Calculated properties

Calculations on Re2AlSi [P4mm] with isotropic Eliashberg theory in PBEsol yield a superconducting critical temperature T$_c$ from the isotropic Eliashberg equations of 0.8 K.
With r2SCAN, from the Fermi surface, we obtain for D019 Fe$_3$Sn a mean intraband plasma frequency of 5.14 eV.
With Boltzmann equation in r2SCAN, we obtain for zinc-blende beryllium sulphide [F$\bar{4}$3m] a fraction of the phonon thermal conductivity carried by interband tunneling at room temperature (r2SCAN BTE) of 0.0 %, a lattice thermal conductivity (κ$_{xx}$ + κ$_{yy}$ + κ$_{zz}$)/3 at room temperature in r2SCAN of 150 W m-1 K-1, a lattice thermal conductivity anisotropy ratio κ$_{max}$/κ$_{min}$ at room temperature (BTE, r2SCAN) of 1.00, a minimum principal component of κ$_{ph}$(300 K) from the BTE at the r²SCAN level of 150.10 W m-1 K-1 and an average relative linewidth ⟨Γ/ω⟩ at room temperature from the r2SCAN phonon Boltzmann equation of 0.3 %.
With r2SCAN meta-GGA, we obtain for AgRh(CO$_3$)$_2$ [P6$_3$/m] a net magnetization of 0.00 Bohr magnetons per atom.
Calculations on KTlCl$_4$ [I4$_1$/a] with r2SCAN+rVV10 yield a V/N of 29.5 Å^3/atom. In the lab, it shows a volume of 30.33 Å³/atom (diffraction).
With HSE06 hybrid DFT, we obtain for Pb$_3$SnS$_3$I$_2$ [P3m1] a calculated band gap E$_g$ of 1.01 eV.
Calculations on scandium sesquisulfide (Sc$_2$S$_3$) [C2/m] with r2SCAN meta-GGA yield a r2SCAN-calculated ε$_{inf}$ of 7.14.
Calculations on NaInTeSe [I2$_1$2$_1$2$_1$] with crystal optics for second-harmonic generation (r2SCAN's bands, shifted to HSE06's gap) yield a shortest phase-matching SHG output wavelength of 991 nm and an optical anisotropy Δn (1550 nm) of 0.048.
Calculations on lead metavanadate (PbV$_2$O$_6$) [P$\bar{3}$1m] with r2SCAN meta-GGA yield a net magnetization of 0.00 Bohr magnetons per atom.
With r2SCAN+rVV10, we obtain for tantalum(IV) sulfide (TaS$_2$) [C2/m] a degree of current spin polarization (negative when minority-spin dominated) of 0.0 %, an RMS Fermi velocity v$_F$,rms of 3.46 10⁵ m/s, a smallest unscreened plasma frequency for any polarisation direction of 0.84 eV, a resistivity–mean free path product of 37.3 10⁻¹⁶ Ω m², a ρλ figure of merit along the optimum axis of 18.5 10⁻¹⁶ Ω m² and a resistivity scaling figure of merit ρ$_0$ × λ (worst axis) of 195.8 10⁻¹⁶ Ω m².
Calculations on RbTlBaCr$_2$O$_8$ [R3m] with r2SCAN+rVV10 yield a calculated lowest direct bandgap of 3.07 eV.
Calculations on Ti$_2$MoAl [Fm$\bar{3}$m] with DFT (PBEsol) yield a ρ(300 K) of 36.5 μΩ cm.
Calculations on sodium bisulfide (NaSH) [P6$_3$mc] with DD-RSH-CAM yield a calculated minimum direct energy gap less the fundamental gap with the dielectric-dependent range-separated hybrid DD-RSH-CAM of 0.00 eV.
With r2SCAN, for the best-conducting or the mean polarisation, we obtain for Ba$_5$Ac$_2$Nb$_{16}$O$_{40}$ [P2/m] (wavelength: 555, thickness: 200) (remark: above a zero of ε1 at 1.79 eV that is too damped to count) an energy ħω_pl of the lowest plasma resonance (highest-conductivity or mean polarisation) of 13.77 eV.
With DFT (PBE), we obtain for Ni2TiAl [Fm-3m] an E$_f$ of -0.62 eV atom⁻¹.
Calculations on HgCdSiSe$_4$ [I$\bar{4}$] with r2SCAN+rVV10 yield a V/N of 25.8 Å^3/atom.